DFT-r2SCAN predicts that the (211) face of In3GeO6 (Ia-3) (remark: perhaps lowered by a distortion) has a surface energy of 0.54 J/m².
DFT-r2SCAN gives ErIrBe4 (F-43m) (temperature: 300) a lattice thermal conductivity in its best direction at 300 K by the Boltzmann equation in r2SCAN of 4.63 W/(m K), a mean lattice thermal conductivity with one isotope of each element at 300 K by the Boltzmann equation in r2SCAN of 4.66 W/(m K), a share of the heat-carrying phonons' scattering that is by four-phonon collisions at 300 K by the Boltzmann equation in r2SCAN of 8.4 %, a free path beyond which half of the heat is carried at 300 K by the Boltzmann equation in r2SCAN of 11.2 nm, a lattice thermal conductivity along a at 300 K by the Boltzmann equation in r2SCAN of 4.63 W/(m K) and a lattice thermal conductivity along b at 300 K by the Boltzmann equation in r2SCAN of 4.63 W/(m K).
DFT-r2SCAN predicts that the (20-1) surface of TaSb2 (C2/m) has a work function of 4.83 eV.
DFT-r2SCAN gives 4H-BaRuO3 a width of the hyperbolic range of photon energy of 0.27 eV, a chroma C* of 14, a lightness L* of 40, a redness a* of 7, a yellowness b* of -12 and a least plasma energy over polarisations of 0.96 eV.
DFT-r2SCAN gives Ga3Al7Se15 (Cc) a volume of 25.3 Å³ per atom.
DFT-r2SCAN predicts that Na5Ba4SrMg5Ga5Se20 (P1) has a largest coupling of a longitudinal thickness vibration of 6.5 %, a largest longitudinal piezoelectric stress coefficient of 0.60 C/m², a largest transverse coefficient e31,f of a clamped film of 1.30 C/m², a largest longitudinal piezoelectric voltage coefficient of 238.7 mV m/N, a hydrostatic piezoelectric coefficient of 2.0 pC/N and a largest coupling of a shear thickness vibration of 23.0 %.
r2SCAN+rVV10 gives the (21-31) face of SiPF7 (R3m) a surface energy of 0.10 J/m².
r2SCAN+rVV10 predicts that BaMn2OTe2 (Imm2) has a net moment of 0.00 μB per atom.
DFT-r2SCAN gives CaV2O6 (C2/m) a highest vibration at Γ, without the longitudinal shift of 937 cm⁻¹, a scattering efficiency of the strongest Raman line between 120 and 400 cm⁻¹ of 1231.7 10⁻⁹ per cm and steradian, a share of the strongest Raman line between 120 and 400 cm⁻¹ in the spectrum's area of 22 % and a scattering efficiency of all the Raman lines between 120 and 400 cm⁻¹, longitudinal ones aside of 3543.6 10⁻⁹ per cm and steradian. Experiment gives CaV2O6 (C2/m) a highest zone-centre phonon of 958 cm⁻¹ (powder, Raman spectroscopy).
the Bethe-Salpeter equation for an X-ray absorption spectrum (on r2SCAN's bands) predicts that HF (Cmc21) has a cross-section at the first peak of the F K edge by the Bethe-Salpeter equation of 0.97 Mb.
DFT-r2SCAN gives BeAl2C2 (I-42d) a density of 2.90 g/cm³, an energy above competing phases of -6 meV/atom and a cohesive energy of 5.49 eV/atom.
r2SCAN+U gives BiCoMnO5 (Pbam) a density of 7.34 g/cm³ and an energy above competing phases of 44 meV/atom.